Simulation summary

InIr2Sc (space group P4/mmm)
functional: DFT-HSE06
theoretical band gap: 0.00 eV

ordered Cs1.5Li1.5As (space group R-3m)
functional: SCAN+rVV10
formation energy: -0.62 eV per atom

GaSeF (space group C2/m)
functional: SG4
theoretical band gap: 2.13 eV

Ba3O2Te (space group P-3m1)
functional: MACE-MPA-0 (machine-learned potential)
shear modulus (Hill average): 18.40 GPa
Young's modulus (Hill average): 48.54 GPa
elastic constant C11: 62.33 GPa
elastic constant C12: 37.10 GPa
elastic constant C13: 31.83 GPa
elastic constant C33: 75.64 GPa

A15 SnTa3
functional: DFT (LDA)
volume: 17.9 Å³ per atom
observed: volume 18.36 Å³/atom (diffraction)

Al6Ga2Mn (space group P-62m)
functional: PET-OMat-S (machine-learned potential)
lowest optical phonon at the zone centre (negative if imaginary): 70.40 cm⁻¹

AuInSb2 (space group Cmmm)
functional: DFT-PBEsol
lowest optical phonon at the zone centre (negative if imaginary): 58.16 cm⁻¹

CoEuMoP2 (space group I-4m2)
functional: PBEsol+SOC
density of states within about 0.2 eV of the Fermi level: 1.203 states/eV per atom
largest spin moment on one atom: 6.427 μB
largest orbital moment on one atom, in size: 0.358 μB